First-principles data

PBEsol predicts that AlIn2Ga9N12 (Cm) has a mean bond length at the In site for 4-fold coordination of 2.112 Å and a mean bond length at the Al site for 4-fold coordination of 1.886 Å. PBE+D3(BJ) gives MgSnO2 (P21/m) a theoretical largest spacing between adjacent energy levels near the Fermi level of 2.151 eV and a theoretical electronic gap between occupied and empty levels of 2.151 eV. mBJ predicts that In2GeSiO7 (Cm, #8) has a theoretical largest spacing between adjacent energy levels near the Fermi level of 4.675 eV and a theoretical electronic gap between occupied and empty levels of 4.675 eV. PBE gives a (001)-oriented surface of Cu5Al (P2/m, #10) (6.3 Å thin film) a surface energy γ of 1.34 J/m^2. r²SCAN gives BeZn2S2Se (P3m1, #156) a formation enthalpy of -0.93 eV/atom. revPBE+U predicts that Sn2ZrTiO6 (R3m) has a hole effective mass mh* harmonically averaged over directions of 0.848 m_e, a shear modulus (VRH average) of 26.84 GPa, a Young's modulus (Voigt–Reuss–Hill average) of 73.39 GPa, an elastic stiffness constant C11 of 197.3 GPa, an elastic stiffness constant C12 of 91.12 GPa and an elastic stiffness constant C13 of 39.71 GPa. PBE predicts that the (11-20) surface of BaSb2O6 (P-31m) (8.1 Å film) has an electron affinity χ of 4.82 eV. PBE predicts that a (001)-oriented surface of titanium dioxide (Pnma, #62) (4.5 Å thin film) has a theoretical band gap of 2.18 eV. In experiments on bulk TiO2 (phase not stated), the band gap is 3.04 eV. PBEsol gives a (11-20)-oriented surface of NaBiSSe (R3m, #160) (4.1 Å thin film) an electron affinity χ of 2.75 eV. PET-OMAD-S (machine-learned potential) gives a nanosheet of NbW2S5Se (Cm, #8) (thickness 1 layer) (remark: doubtful: it includes the strain energy of another functional's geometry) a formation enthalpy of -0.94 eV/atom. EAM (force field) gives Co2Cu3 (R-3m, #166) a bulk elastic modulus of 135 GPa. r²SCAN predicts that TiSn2SiO8 (P3m1, #156) (remark: doubtful: it includes the strain energy of another functional's geometry) has a formation enthalpy of -2.23 eV/atom. PBE gives the (110) surface of rock-salt BaSe (Fm-3m) (11.6 Å film) an ionization potential of 3.75 eV. When BaSe (cubic, Fm-3m) is measured, the ionisation energy is 4.7 eV (298 K, photoelectric threshold). PBEsol gives a (001)-oriented surface of Fe2CoNi (Cmcm, #63) (8.2 Å thin film) a density of states within about 0.2 eV of the Fermi energy of 0.958 states/eV per atom, a spin polarization near the Fermi level of -65.75 % and a largest on-site spin moment of 2.930 μB. PBEsol predicts that neutral V_Ti (site 3 of 3) in Ti3Hf2C2N3 (R3m, #160) (simulation box of 40 atoms) has a density of states within about 0.4 eV of the Fermi energy of 0.275 states/eV per atom. PBE+D3(BJ) predicts that a nanosheet of rhombohedral bismuth triiodide (R-3, #148) (N = 2 layers) has an ionization potential of 6.37 eV. As measured, BiI3 (R-3) has an ionisation energy of 6 eV (film, ultraviolet photoelectron spectroscopy). r²SCAN gives In substituting for Mg (site 2 of 2) in Mg2Cd3Te5 (Cm) (1 in 6) an energy of substitution of 2.05 eV. r²SCAN gives neutral V_Mo (site 2 of 2) in ordered W0.25Mo0.75N (P-6m2, #187) (32-atom simulation cell, with respect to the elemental phases) a formation enthalpy of -0.25 eV. MACE-MPA-0 (machine-learned potential) gives a (001)-oriented surface of Pt2Mo-type VNi2 (14.8 Å thin film) a surface energy γ of 2.63 J/m^2. PBEsol gives Mg2PCl (P-6m2, #187) (remark: doubtful) a static dielectric constant of 10.4. PBEsol gives a (010)-oriented surface of ordered Mg0.5Zn0.5O (Pmc2_1, #26) (5.6 Å thin film) a mean NN distance of 1.891 Å, a film thickness (nucleus to nucleus) of 3.739 Å and a minimum nearest-neighbour distance of 1.886 Å. GFN1-xTB (tight binding) predicts that P_C (site 3 of 5) in TaSi4C5 (P3m1, #156) (site fraction 1/20) has a density of states within about 0.4 eV of the Fermi energy of 0.234 states/eV per atom. PBEsol predicts that C54 titanium disilicide has a formation enthalpy of -0.67 eV/atom. As measured, TiSi2 (Fddd) has a formation enthalpy of -42.9 kcal/mol, or -0.62 eV/atom (298 K). PBEsol predicts that Cd_Ga in InGaAl2O6 (R3, #146) (site fraction 1/4) has a net spin magnetic moment per cell of 1 μB and a largest on-site spin moment of 0.106 μB. HSE06@PBE gives Sn3GeO8 (C222) a theoretical band gap of 3.10 eV. r²SCAN gives Si_P (site 2 of 4) in AlIn2GaP4 (Pm, #6) (doped with 12.5% silicon) a length of lattice vector a of 6.678 Å, a unit-cell edge length b of 4.004 Å, a cell length c of 6.946 Å, a mean distance between the dopant and its 4 nearest neighbours of 2.503 Å and a relative change in volume per atom of 1.258 %. r²SCAN gives AuCu3Sn4 (C2/m) a density of states within about 0.2 eV of the Fermi energy of 0.300 states/eV per atom. PBEsol predicts that VWSi (P-62m, #189) has a mean atomic volume of 13.9 A^3/atom. PBE+D3(BJ) gives SnPtSe4 (C2/m, #12) a mean atomic volume of 22.9 A^3/atom. PBEsol gives a (11-20)-oriented surface of Ga3PAs2 (P3m1, #156) (5.9 Å thin film) a surface energy γ of 0.78 J/m^2. PET-OMat-S (machine-learned potential) gives GeSi2C2Sn (Cm, #8) a formation enthalpy of 0.31 eV/atom. rVV10 predicts that MgSiTe3 (R3m, #160) has a length of lattice vector a of 3.985 Å and a cell length c of 31.07 Å.